Calculated properties

Q: What does HSE give for a V(C)⁰ center in a sheet of GeC (32-site supercell) (remark: doubtful)?
A: The theoretical widest gap near the Fermi level is 1.105 eV.

Q: What does PET-MAD-S 1.6 (machine-learned potential) give for ordered Al₀.₄In₀.₄Ga₀.₂As₀.₄Sb₀.₆ (Pm)?
A: The shear modulus (Hill average) is 27.23 GPa, the Young's modulus (Hill average) is 69.64 GPa, the highest zone-centre vibration of the computed cell is 350.4 cm⁻¹, the energy of mixing from In4GaAs2Sb3 and Al4GaAs2Sb3 in the Cm structure is 7.068 meV/atom, the Poisson's ratio (Hill average) is 0.279 and the Vickers hardness (empirical estimate) is 4.111 GPa.

Q: What does GGA-PBEsol give for an Y(Hf) center in ordered Hf₀.₅Zr₀.₂₅Ti₀.₂₅O₂ (P4̄2m) (substituted fraction x = 1/4)?
A: The lattice constant a is 5.093 Å, the lattice constant c is 5.062 Å, the mean distance from the doped site to its 8 nearest neighbours is 2.325 Å and the change in volume per atom is 3.282 %.

Task: estimate the GGA-PBEsol result for a V(Si)⁰ center (4-fold site) in Si₄N₄SeO (Cm) (30-site supercell) (remark: doubtful: the moment doesn't fit the electron count, so bands are partly filled on this k-mesh).
Answer: net spin moment of the cell 2.754 μB and largest spin moment on one atom 0.445 μB

Task: estimate the GGA-PBE result for the GaSb(001) surface (Pa3̄) (11.3 Å thick).
Answer: surface energy 0.33 J/m2

Task: estimate the GGA-PBE result for a Cdᵢ⁰ center in CaCd₂As₂ (P3̄m1) (30-site supercell) (remark: doubtful).
Answer: net spin moment of the cell 0.203 μB and largest spin moment on one atom 0.037 μB

Q: What does LDA give for K₂Bi₂SnS₆ (P3̄1m)?
A: The mean electronic relative permittivity is 7.506 and the long-wavelength refractive index (mean over directions) is 2.740.

Q: What does GGA-PBE give for the MnFeNi(112̄0) surface (P3m1) (4.9 Å thick) (remark: doubtful)?
A: The work function is 4.46 eV.

Q: What does LDA give for NbW3C4 (Pm-3m) (remark: doubtful: the cell and its end members may not have kept one structure)?
A: The energy of mixing from NbC and WC in the Fm-3m structure is -20.97 meV/atom.

Q: What does LDA give for ordered MoS₀.₇₅Te₁.₂₅ (Pm)?
A: The density of states within about 0.4 eV of the Fermi level is 0.382 states/eV per atom.

Q: What does PBE+D3(BJ) give for WMoS2Te2 (Cm) (remark: without LO-TO splitting)?
A: The highest zone-center phonon frequency is 403 cm-1.

Q: What does GGA-PBEsol give for the ordered Ge₀.₅Si₀.₅O₂(001) surface (P4̄2₁m) (11.2 Å thick)?
A: The ionization energy is 6.43 eV.

Task: estimate the GGA-PBE result for rock salt BN.
Answer: lattice constant a 3.503 Å, density 3.834 g/cm³, mean distance to the nearest neighbour 1.752 Å and mean distance from N to its 6 nearest neighbours 1.752 Å
Experimentally, BN (phase not stated) has a density of 2.25 g/cm³ (ceramic, 0 to 5% porosity).

Q: What does RPBE+D3 give for a two-dimensional structure of 1T-SnSe₂ (P3̄m1) (4-layer stack)?
A: The electron affinity is 5.13 eV.
In the lab, SnSe2 (P-3m1) shows an electron affinity of 5.18 eV (n-type).

Q: What does r²SCAN give for Fe3Pt6Ni2Ag (C2/m)?
A: The volume is 14.1 Å³/atom.

Q: What does LDA give for a two-dimensional structure of HfSTe (P3m1) (5-layer stack)?
A: The density of states within about 0.2 eV of the Fermi level is 0.229 states/eV per atom.

Q: What does GGA-PBE give for the AgCuS(010) surface (Cmcm) (3.4 Å thick)?
A: The ionization energy is 5.21 eV.

Q: What does PET-OMAD-S (machine-learned potential) give for Na4TlCl4Br (R-3m)?
A: The elastic constant C44 is 16.78 GPa, the Poisson's ratio (Hill average) is 0.264, the longitudinal speed of sound in a polycrystal is 3.368 km/s, the transverse speed of sound in a polycrystal is 1.906 km/s and the elastic Debye temperature is 216.9 K.

Q: What does SevenNet-0 (machine-learned potential) give for a V(F)⁰ center in Ca₃PbF₈ (Pm3̄m) (relative to the pure elements, supercell of 24 atoms)?
A: The formation energy is 5.15 eV.

Task: estimate the GGA-PBE result for the (001) surface of TiNbN2 (I41/amd) (4.3 Å film).
Answer: surface energy 1.15 J/m2

Q: What does GGA-PBE give for Pb substituting for Ga in zinc-blende GaP (F-43m) (1 in 16)?
A: The theoretical widest gap near the Fermi level is 0.746 eV and the theoretical gap between filled and empty levels is 0.000 eV.
Measurements on undoped GaP (F-43m) find a band gap of 2.26 eV (300 K).

Task: estimate the HSEsol result for the TlIn₂P₃(112̄0) surface (P3m1) (4.2 Å thick).
Answer: electron affinity 3.52 eV

Q: What does GGA-PBE give for the ordered Hf₀.₅Ti₀.₅O₂(001) surface (P2/c) (7.7 Å thick)?
A: The surface energy is 1.03 J/m2.

Q: What does GGA-PBE give for Sr₃GaN₃ (P6₃/m)?
A: The theoretical band gap is 0.70 eV.

Q: What does GGA-PBE give for a sheet of AlGaSeS?
A: The energy of mixing from Al2SeS and Ga2SeS as such sheets is -17.39 meV/atom.

Task: estimate the r²SCAN result for ordered Ga₀.₆Al₀.₄P₀.₂As₀.₈ (R3m).
Answer: formation energy -0.54 eV/atom

Task: estimate the GGA-PBEsol result for a Si(Mo)⁰ center in ordered W₀.₅Mo₀.₅Si₂ (Cmmm) (relative to the pure elements, supercell of 48 atoms) (remark: doubtful: it includes the strain energy of another functional's geometry).
Answer: formation energy 5.61 eV

Task: estimate the GGA-PBEsol result for the ordered Mg₀.₄Zn₀.₆S₀.₆Se₀.₄(112̄0) surface (R3m) (7.9 Å thick).
Answer: surface energy 0.44 J/m2

Q: What does GGA-PBE give for the LiCrPBr(112̄0) surface (P3m1) (3.5 Å thick)?
A: The net magnetic moment is 0.75 μB/atom.

Task: estimate the GFN1-xTB (tight binding) result for ordered Al₀.₅Ga₀.₅P (P4̄m2).
Answer: energy of mixing from AlP and GaP in the F-43m structure -46.38 meV/atom

Task: estimate the PBE+D2 result for Mo substituting for Nb in TiNbCo4 (F-43m) (1 in 4) (remark: doubtful).
Answer: net spin moment of the cell 6.395 μB

Task: estimate the PET-OMat-S (machine-learned potential) result for ordered Ga₀.₄Al₀.₆P₀.₈As₀.₂ (R3m).
Answer: bulk modulus 76 GPa